Calculated properties

Cr2GaC MAX phase (space group P63/mmc), Re substituting for Cr, 1 in 16
functional: r²SCAN
remark: doubtful
lattice constant a: 2.918 Å
lattice constant c: 12.57 Å
mean distance from the doped site to its 3 nearest neighbours: 2.060 Å
change in volume per atom: 6.501 %

Hf<sub>2</sub>Zn<sub>2</sub>Ga (space group P4/mbm)
functional: r²SCAN
lattice constant a: 6.440 Å
lattice constant c: 4.153 Å

KC<sub>2</sub>N<sub>2</sub>Br (space group C2/m)
functional: r²SCAN
lattice constant a: 7.170 Å
lattice constant b: 4.429 Å
lattice constant c: 8.848 Å
density: 2.024 g/cm³
mean distance to the nearest neighbour: 1.602 Å
mean distance from Br to its 2 nearest neighbours: 2.104 Å

wurtzstannite CZGeS, P_S (site 1 of 3), site fraction 1/16
functional: r²SCAN
lattice constant a: 7.380 Å
lattice constant b: 6.504 Å
lattice constant c: 6.189 Å
mean distance from the doped site to its 4 nearest neighbours: 2.253 Å
change in volume per atom: 0.200 %

NaCd4As3 (space group R-3m)
functional: r²SCAN
lattice constant a: 4.474 Å
lattice constant c: 34.00 Å
density: 5.894 g/cm³
mean distance to the nearest neighbour: 2.742 Å
shortest distance between two atoms: 2.648 Å
lab value: a = 4.455, c = 33.681 Å (200 K, diffraction)

InBi<sub>2</sub>Te<sub>4</sub> (space group R-3m)
functional: r2SCAN+D3(BJ)
lattice constant a: 4.374 Å
lattice constant c: 42.07 Å

MnFe3Si4 (space group R3)
functional: GGA-PBEsol
lattice constant a: 6.245 Å
lattice constant c: 7.658 Å

Hf<sub>4</sub>O (space group Pm-3m)
functional: r²SCAN
lattice constant a: 4.494 Å

Ni<sub>2</sub>Cu<sub>3</sub>Al<sub>3</sub> (space group P-62m), Ga<sub>Al</sub>, 1 in 9
functional: r²SCAN
lattice constant a: 6.497 Å
lattice constant c: 2.699 Å
mean distance from the doped site to its 12 nearest neighbours: 2.594 Å
change in volume per atom: 0.071 %

Mg5Ag6Al (space group C2/m)
functional: r²SCAN
lattice constant a: 8.009 Å
lattice constant b: 13.94 Å
lattice constant c: 4.645 Å

Mo<sub>2</sub>SSe<sub>2</sub>Te (space group P-6m2), P<sub>S</sub>, 12.5% P
functional: r2SCAN+D3(BJ)
lattice constant a: 3.328 Å
lattice constant c: 26.06 Å
mean distance from the doped site to its 3 nearest neighbours: 2.439 Å
change in volume per atom: -0.353 %

Ga5AlP2Sb4 (space group P3m1), Cd substituting for Al, 1 in 4
functional: r²SCAN
lattice constant a: 4.185 Å
lattice constant c: 20.66 Å
mean distance from the doped site to its 4 nearest neighbours: 2.730 Å
change in volume per atom: 0.419 %